Computed values

- ZrNCl (space group R-3m), -3% biaxial strain in the (0001) plane: r2SCAN+D3(BJ) lattice parameter a 3.496 Å, unit-cell edge length c 28.18 Å, ρ_calc 4.699 g/cm^3, average nearest-neighbor distance ⟨dNN⟩ 2.295 Å, minimum distance from N to its nearest neighbors 2.078 Å, first-shell N bond distance (max.) 2.228 Å [experiment: unstrained ZrNCl (R-3m): a = 3.605, c = 27.672 Å (single crystal, single-crystal X-ray diffraction)]
- Ti3CN2 (space group P-3m1), biaxial ε∥ = -0.8%, (0001) plane: PBE lattice parameter a 3.001 Å, unit-cell edge length c 7.445 Å, ρ_calc 5.251 g/cm^3, average nearest-neighbor distance ⟨dNN⟩ 2.120 Å, minimum distance from Ti to its nearest neighbors 2.116 Å, first-shell Ti bond distance (max.) 2.153 Å